Computed values

Task: estimate the r²SCAN+D4 result for trigonal Al$_{2}$Ca$_{2}$Te$_{5}$ in P$\bar{3}$m1 (+1.6% (0001) biaxial strain, out-of-plane dimension fixed).
Answer: calculated E$_{gap}$ 0.68 eV

Q: What does PBEsol+D3(BJ) give for trigonal Ca$_{2}$Cl$_{6}$Pb in P$\bar{3}$1m?
A: The calculated E$_{gap}$ is 3.98 eV.

Experimentally, CsInSe2 (phase not stated) has a band gap of 2.81 eV.
Task: estimate the DD-r²SCANH result for CsInSe2 in C2/c.
Answer: calculated E$_{gap}$ 3.76 eV

Q: What does hybrid DFT (HSE06) give for hexagonal CuLa$_{3}$PbS$_{7}$ in P6$_{3}$?
A: The calculated E$_{gap}$ is 1.83 eV.

Task: estimate the M05 result for scheelite-type BaO$_{4}$W (+2% biaxial strain parallel to (100)).
Answer: calculated E$_{gap}$ 7.54 eV

Q: What does DD-RSH-CAM give for tetragonal B$_{2}$CdO$_{4}$ in I4/m (uniaxial ε_[001] = -3.6%, ε$_{⊥}$ = 0)?
A: The calculated E$_{gap}$ is 6.13 eV.

Q: What does r²SCAN+rVV10 give for monoclinic ordered In$_{0.5}$Al$_{0.5}$Cl$_{3}$ in C2?
A: The calculated E$_{gap}$ is 4.37 eV.

Task: estimate the DFT (PBEsol) result for trigonal CsF$_{6}$LaPb in P321 (P3-type order, 40% pairs of dissimilar atoms).
Answer: calculated E$_{gap}$ 4.76 eV

Task: estimate the HSE06+D3(BJ) result for C10H8Br2Fe in P21 (at 1 GPa).
Answer: calculated E$_{gap}$ 4.82 eV

Task: estimate the PBE0 result for monoclinic La$_{2}$NaTe$_{4}$Tl in P2/m.
Answer: calculated E$_{gap}$ 2.23 eV

Task: estimate the DFT (r2SCAN) result for rhombohedral CdGa$_{3}$Ni$_{4}$ in R$\bar{3}$m.
Answer: calculated E$_{gap}$ 0.00 eV

Task: estimate the hybrid DFT (HSE06) result for orthorhombic Al$_{12}$FeRu$_{3}$ in Amm2.
Answer: calculated E$_{gap}$ 0.45 eV

Q: What does HSE06@PBE give for tetragonal Ag$_{5}$Cl$_{4}$F in I4/mmm?
A: The calculated E$_{gap}$ is 1.76 eV.

Q: What does B3LYP give for orthorhombic AgCuO$_{4}$Sb$_{2}$ in Pmn2$_{1}$ (remark: doubtful)?
A: The calculated E$_{gap}$ is 1.67 eV.

Experiment gives O2Ta (P42/mnm) a band gap of 0.3 eV (film, spectroscopic ellipsometry).
Task: estimate the TASK result for rutile O$_{2}$Ta.
Answer: calculated E$_{gap}$ 0.00 eV

Q: What does r²SCAN+SOC give for tetragonal CdPt$_{5}$Si in P4/mmm?
A: The calculated E$_{gap}$ is 0.00 eV.

In experiments on CdCu2S4Si (orthorhombic, Pmn21), the band gap is 2.45 eV.
Task: estimate the DFT (r2SCAN) result for monoclinic CdCu$_{2}$S$_{4}$Si in C2.
Answer: calculated E$_{gap}$ 1.64 eV

Task: estimate the DFT-LDA result for trigonal Se$_{2}$SnTe$_{2}$Zr in P$\bar{3}$m1 (with the lattice vectors of ZrPtSe$_{2}$Te$_{2}$).
Answer: calculated E$_{gap}$ 0.00 eV

Measurements on CdSiO3 (P21/c) find a band gap of 5.1 eV (powder, 10 K, synchrotron UV-VUV luminescence excitation edge).
Task: estimate the WC result for CdSiO3 in R-3.
Answer: calculated E$_{gap}$ 2.42 eV

Task: estimate the hybrid DFT (HSE06) result for trigonal P$_{5}$SbSr$_{6}$ in P31m (with the lattice vectors of Ca$_{6}$SbP$_{5}$).
Answer: calculated E$_{gap}$ 1.00 eV

Task: estimate the DFT (r2SCAN) result for monoclinic AlAu$_{3}$O$_{6}$ in C2/m (uniaxially strained by -0.5% along [010]).
Answer: calculated E$_{gap}$ 1.17 eV

Task: estimate the hybrid DFT (HSE06) result for orthorhombic CdHgMgS$_{3}$ in Imm2.
Answer: calculated E$_{gap}$ 2.02 eV

Task: estimate the SCAN result for tetragonal ordered Hf$_{0.5}$Ti$_{2.5}$Ga$_{2}$ in P4/m.
Answer: calculated E$_{gap}$ 0.00 eV

Q: What does r²SCAN+rVV10 give for PbSiO3 in Pmmn?
A: The calculated E$_{gap}$ is 3.73 eV.